Computed values

Q: What does DFT-PBE give for pyrochlore Y2Hf2O7 (space group Fd-3m)?
A: The lattice parameter along the a axis is 10.50 Å.

When LaBiOSe2 (P4/nmm) is measured, a = 4.157, c = 14.107 Å (powder).
Task: estimate the DFT-PBEsol result for LaBiOSe2 (space group P4/nmm).
Answer: lattice parameter along the a axis 4.093 Å, cell parameter along the c axis 14.60 Å, density 7.083 g cm⁻³, mean nearest-neighbour distance 2.594 Å and smallest interatomic separation 2.375 Å

Task: estimate the DFT-PBEsol result for a Ga-for-Zn substitution in ZnMgO2 (space group P-4m2, no. 115) (Ga doping level: 25%).
Answer: lattice parameter along the a axis 3.262 Å, cell parameter along the c axis 4.527 Å, doped-site bond distance d_avg, averaged over the 4 nearest neighbours 1.916 Å and per-atom volume change ΔV/V0 1.865 %

Task: estimate the DFT-PBE result for Sn3GeSi2N8 (space group Pm, no. 6).
Answer: lattice parameter along the a axis 8.366 Å, b-axis length 3.204 Å and cell parameter along the c axis 8.430 Å

As measured, SiP2 (Pa-3) has a = 5.707 Å (298 K, diffraction).
Task: estimate the DFT-PBEsol result for pyrite-type silicon diphosphide.
Answer: lattice parameter along the a axis 5.699 Å, density 3.231 g cm⁻³, mean nearest-neighbour distance 2.241 Å and smallest interatomic separation 2.165 Å

Task: estimate the DFT-PBE result for Ga3AlAs2Bi2 (space group Cm).
Answer: lattice parameter along the a axis 14.23 Å, b-axis length 4.317 Å, cell parameter along the c axis 7.471 Å, density 5.904 g cm⁻³, mean nearest-neighbour distance 2.572 Å and interaxial angle β in the conventional cell 99.96 °

Q: What does DFT (r2SCAN) give for Ti substituting for V in rock-salt VC (space group Fm-3m) (1 in 16)?
A: The lattice parameter along the a axis is 4.159 Å, the doped-site bond distance d_avg, averaged over the 6 nearest neighbours is 2.104 Å and the per-atom volume change ΔV/V0 is 0.786 %.

Q: What does DFT-PBEsol give for a (001)-oriented film of manganese aluminum germanide (film thickness ~12 Å)?
A: The lattice parameter along the a axis is 3.860 Å, the mean nearest-neighbour distance is 2.556 Å and the thickness excluding van der Waals radii is 9.473 Å.

Q: What does DFT-PBEsol give for Pb substituting for Al (site 2 of 4) in GaAl4PSb4 (space group R3m) (1 in 16)?
A: The lattice parameter along the a axis is 4.294 Å, the cell parameter along the c axis is 52.17 Å, the doped-site bond distance d_avg, averaged over the 4 nearest neighbours is 2.832 Å and the per-atom volume change ΔV/V0 is 1.749 %.

In experiments on KZnF3 (Pm-3m), a = 4.058 Å (cubic perovskite) and the density is 4.024 g/cm³ (cubic perovskite, 295 K, X-ray density).
Task: estimate the DFT-PBEsol result for perovskite potassium trifluorozincate (space group Pm-3m, no. 221).
Answer: lattice parameter along the a axis 4.052 Å, density 4.029 g cm⁻³, mean nearest-neighbour distance 2.194 Å and average distance from Zn to its 6 nearest neighbors 2.026 Å

As measured, BN (P63mc) has a = 2.55 Å (wurtzite, 300 K) and a density of 3.487 g/cm³ (wurtzite).
Q: What does DFT (LDA) give for w-BN (space group P63mc)?
A: The lattice parameter along the a axis is 2.523 Å, the cell parameter along the c axis is 4.175 Å, the density is 3.580 g cm⁻³, the mean nearest-neighbour distance is 1.548 Å and the average distance from N to its 4 nearest neighbors is 1.552 Å.

In the lab, InPd3 (I4/mmm) shows a = 4.1, c = 7.476 Å.
Q: What does DFT-PBEsol give for D022 InPd3?
A: The lattice parameter along the a axis is 4.085 Å, the cell parameter along the c axis is 7.495 Å, the density is 11.53 g cm⁻³, the mean nearest-neighbour distance is 2.772 Å and the smallest interatomic separation is 2.772 Å.

When GaCu2Sr (R-3m) is measured, a = 4.271, c = 15.925 Å (diffraction).
Q: What does DFT (r2SCAN) give for GaCu2Sr (space group R-3m, no. 166)?
A: The lattice parameter along the a axis is 4.247 Å and the cell parameter along the c axis is 15.95 Å.

Task: estimate the DFT-PBEsol result for a Si-for-As substitution (site 3 of 4) in Ga4InAlAs6 (space group Cm, no. 8) (1-in-18 replacement).
Answer: lattice parameter along the a axis 7.024 Å, b-axis length 12.13 Å, cell parameter along the c axis 7.036 Å, doped-site bond distance d_avg, averaged over the 4 nearest neighbours 2.425 Å and per-atom volume change ΔV/V0 -0.125 %

Task: estimate the DFT-PBEsol result for MgSrSe2 (space group R-3m, no. 166) (-1.5% biaxial strain in the (0001) plane ({111} of the parent cubic lattice)).
Answer: lattice parameter along the a axis 4.063 Å and cell parameter along the c axis 20.36 Å

Q: What does DFT-PBEsol give for Sn2KRbO3 (space group R-3m, no. 166) (with +1% equibiaxial strain parallel to (0001) in the ordered crystal's frame)?
A: The lattice parameter along the a axis is 6.156 Å and the cell parameter along the c axis is 14.34 Å.

Q: What does DFT-PBEsol give for AlInN2 (space group P3m1, no. 156)?
A: The lattice parameter along the a axis is 3.316 Å, the cell parameter along the c axis is 10.85 Å, the density is 5.460 g cm⁻³, the mean nearest-neighbour distance is 1.974 Å and the smallest interatomic separation is 1.877 Å.

Q: What does r2SCAN+D3(BJ) give for ZrSSe (space group P3m1, no. 156)?
A: The lattice parameter along the a axis is 3.729 Å and the cell parameter along the c axis is 18.03 Å.

Q: What does DFT (r2SCAN) give for SnSiC2 (space group P-4m2)?
A: The lattice parameter along the a axis is 3.306 Å and the cell parameter along the c axis is 4.737 Å.

Q: What does PBE+D3(BJ) give for SnTaSe4 (space group P2/m, no. 10)?
A: The lattice parameter along the a axis is 5.908 Å, the b-axis length is 3.630 Å, the cell parameter along the c axis is 6.774 Å, the density is 7.038 g cm⁻³, the mean nearest-neighbour distance is 2.619 Å and the interaxial angle β in the conventional cell is 91.28 °.

Q: What does DFT-PBE give for Sc3AlN4 (space group R-3m)?
A: The lattice parameter along the a axis is 3.128 Å, the cell parameter along the c axis is 30.49 Å, the density is 4.200 g cm⁻³, the mean nearest-neighbour distance is 2.196 Å and the smallest interatomic separation is 2.131 Å.

Task: estimate the DFT (r2SCAN) result for NbTiZrN3 (space group Imm2, no. 44).
Answer: lattice parameter along the a axis 3.114 Å, b-axis length 4.421 Å, cell parameter along the c axis 9.427 Å, density 7.012 g cm⁻³, mean nearest-neighbour distance 2.174 Å and smallest interatomic separation 2.120 Å

Q: What does DFT (r2SCAN) give for NiPtSi2 (space group P4mm, no. 99)?
A: The lattice parameter along the a axis is 3.288 Å, the cell parameter along the c axis is 4.833 Å, the density is 9.851 g cm⁻³, the mean nearest-neighbour distance is 2.346 Å and the smallest interatomic separation is 2.295 Å.

Task: estimate the DFT-PBE result for AlNaAsI (space group Fmmm, no. 69) (with +1% equibiaxial strain parallel to (010) in the ordered crystal's frame).
Answer: lattice parameter along the a axis 6.981 Å, b-axis length 11.08 Å and cell parameter along the c axis 11.83 Å

Q: What does DFT-PBEsol give for a N-for-O substitution (site 3 of 5) in NbTaO5 (space group Pm, no. 6) (N doping level: 5%)?
A: The lattice parameter along the a axis is 3.854 Å, the b-axis length is 3.861 Å, the cell parameter along the c axis is 6.794 Å, the doped-site bond distance d_avg, averaged over the 3 nearest neighbours is 2.065 Å and the per-atom volume change ΔV/V0 is 0.569 %.

Q: What does DFT-PBE give for Ga2NAs (space group R3m, no. 160)?
A: The lattice parameter along the a axis is 3.633 Å, the cell parameter along the c axis is 18.25 Å, the density is 5.454 g cm⁻³, the mean nearest-neighbour distance is 2.116 Å and the smallest interatomic separation is 1.966 Å.

Task: estimate the DFT-PBEsol result for a Cd-for-Pd substitution in NiPd2RuGe2 (space group P-4m2, no. 115) (1-in-8 replacement).
Answer: lattice parameter along the a axis 3.689 Å, cell parameter along the c axis 6.351 Å, doped-site bond distance d_avg, averaged over the 13 nearest neighbours 2.949 Å and per-atom volume change ΔV/V0 2.074 %

In the lab, unstrained Nb2AlC (MAX phase, P63/mmc) shows a = 3.1, c = 13.8 Å.
Task: estimate the DFT-PBE result for Nb2AlC MAX phase (space group P63/mmc) (under -0.75% of biaxial strain in the (0001) plane (on the ordered crystal's own axes)).
Answer: lattice parameter along the a axis 3.093 Å and cell parameter along the c axis 14.01 Å

Task: estimate the DFT-PBE result for a Sn-for-Ga substitution in gallium(III) phosphide (space group R3m, no. 160) ((111)-oriented, in-plane biaxial strain of +1.6%, 1 of 16 sites doped).
Answer: lattice parameter along the a axis 3.954 Å, cell parameter along the c axis 9.570 Å, doped-site bond distance d_avg, averaged over the 4 nearest neighbours 2.578 Å and per-atom volume change ΔV/V0 1.036 %

Q: What does DFT (r2SCAN) give for chalcopyrite SnMgAs2?
A: The lattice parameter along the a axis is 6.124 Å and the cell parameter along the c axis is 11.80 Å.

Q: What does DFT-PBEsol give for SrIn3 (space group P6_3/mmc, no. 194)?
A: The lattice parameter along the a axis is 6.919 Å, the cell parameter along the c axis is 5.231 Å, the density is 6.618 g cm⁻³, the mean nearest-neighbour distance is 3.229 Å and the smallest interatomic separation is 3.175 Å.

Q: What does DFT-PBEsol give for SnPb3S4 (space group Cmmm, no. 65)?
A: The lattice parameter along the a axis is 8.295 Å, the b-axis length is 11.73 Å, the cell parameter along the c axis is 4.146 Å, the density is 7.150 g cm⁻³, the mean nearest-neighbour distance is 2.915 Å and the average distance from Pb to its 6 nearest neighbors is 2.944 Å.